First-principles data

We ran HSE06+D3 on Kr (space group Im-3m, cubic) and found that its average volume per atom is 55.4 Å3/atom.
We ran GGA-PBEsol on Mo1 Si3 Ta4 (space group I4/mcm, tetragonal) and found that its average volume per atom is 15.2 Å3/atom.
We ran r²SCAN on Cu2 O2 Sr1 (space group I41/amd, tetragonal) ((001) in-plane biaxial strain of +2%) and found that its average volume per atom is 15.0 Å3/atom.
When Ce2Cu2O2TeS (space group Imma) is calculated with SOGGA, the average volume per atom is 16.8 Å3/atom.
We ran GGA-PBEsol on Hg1 Li2 Se1 Si1 Te3 (space group P1, triclinic) and found that its average volume per atom is 28.6 Å3/atom.
We ran GGA-PBEsol on Ti2S3 (space group R-3) (+3% uniaxial strain along [11-20]) and found that its average volume per atom is 17.2 Å3/atom.
We ran r²SCAN on Hf2MnIr2NiAl2 (space group P-4m2) and found that its average volume per atom is 14.7 Å3/atom.
We ran SevenNet-l3i5 (machine-learned potential) on Co1 Fe4 Ni1 Pd2 (space group I4/mmm, tetragonal) ((001) in-plane biaxial strain of -1.2%) and found that its average volume per atom is 12.4 Å3/atom.
We ran r²SCAN+D3(BJ) on C3 Cl1 N1 (space group P21/m, monoclinic) (P = 3 GPa) and found that its average volume per atom is 14.4 Å3/atom.
Experimentally, unstrained W (Pm-3n) has a volume of 16.42 Å³/atom (diffraction). We ran PET-OMat-S (machine-learned potential) on W (space group Pm-3n, cubic) (-0.5% uniaxial strain parallel to [110]) and found that its average volume per atom is 16.4 Å3/atom.
When unstrained SiO2 (C2221) is measured, the volume is 15.08 Å³/atom (diffraction). We ran non-SCC DFTB (tight binding) on orthorhombic tridymite (SiO2) (space group C2221) (-1% uniaxial strain along [100]) and found that its average volume per atom is 13.7 Å3/atom.
We ran MACE-MPA-0 (machine-learned potential) on As1 Au1 Zn1 (space group F-43m, cubic) and found that its average volume per atom is 19.9 Å3/atom.